We ran DFT (PBE) on a sheet of Sn3S4Se2 (+0.5% biaxial strain in its plane) (remark: doubtful) and found that its electron affinity χ is 4.89 eV.
We ran LAK on Ca2AgGe (space group Amm2) and found that its DOS near EF (about ±0.2 eV) is 0.511 states/eV per atom and its mean magnitude of the group velocity on the Fermi surface is 4.235 10⁵ m/s.
We ran PET-MAD-S 1.6 (machine-learned potential) on Ti4CN3 (space group Pm-3m) and found that its lowest optical phonon frequency at Γ (imaginary shown as negative) is 216.5 cm⁻¹.
When SiC (space group P3m1) is calculated with DFT-LDA, the volume is 10.3 A^3/atom. Experiment gives SiC (R3m) a volume of 10.33 Å³/atom (diffraction).
We ran PET-OMat-S (machine-learned potential) on MoZn3 (space group Pm-3m) and found that its lowest optical phonon frequency at Γ (imaginary shown as negative) is 156.0 cm⁻¹.
We ran PBE+D3(BJ) on CdSe (space group P63/mmc) and found that its formation enthalpy is -0.46 eV/atom. Experimentally, CdSe (P63mc) has a formation enthalpy of -144.8 kJ/mol.
We ran DFT (PBE) on Mn3FeSi4 (space group R3) (-1% strain applied along the [0001] axis) and found that its DOS near EF (about ±0.2 eV) is 0.704 states/eV per atom, its spin polarization around the Fermi energy is -52.31 %, its maximum spin magnetic moment on a single atom is 0.901 Bohr magnetons, its E_strain is 1.264 meV atom⁻¹ and its σ (uniaxial, tension positive) is -3.511 GPa.
When CoIrNiAl (space group Pmmm) is calculated with PET-OMat-S (machine-learned potential), the Voigt–Reuss–Hill shear modulus is 74.36 GPa, the VRH Young's modulus is 198.8 GPa, the VRH Poisson's ratio is 0.337, the longitudinal sound speed in the polycrystalline material is 5.170 km s⁻¹, the polycrystalline transverse sound velocity is 2.567 km s⁻¹ and the θD from the mean sound velocity is 370.6 K.
When CdSnO2 (space group P4mm) is calculated with HSE06@PBE, the calculated min. direct gap is 1.507 eV.
When PtSn4 (space group Ccce) (-2.4% biaxial strain in the (001) plane) is calculated with r2SCAN meta-GGA, the DOS near EF (about ±0.2 eV) is 0.281 states/eV per atom, the E_strain is 12.48 meV atom⁻¹ and the ⟨σ∥⟩ (tension positive) is -3.699 GPa.
When Heusler MnPd2Ge is calculated with DFT (PBE), the volume is 15.0 A^3/atom.
We ran DFT (PBEsol) on an atomically thin sheet of NiFePBr (uniaxially strained in-plane by +1.6%, normal to a shortest lattice vector) and found that its lattice parameter a is 3.457 Å, its lattice parameter b is 3.768 Å, its mean nearest-neighbor separation is 2.199 Å, its vertical height h between the lowest and highest atoms is 2.746 Å, its shortest Fe–X distance (X in the first shell) is 2.146 Å and its largest Fe–ligand distance in the first coordination shell is 2.573 Å.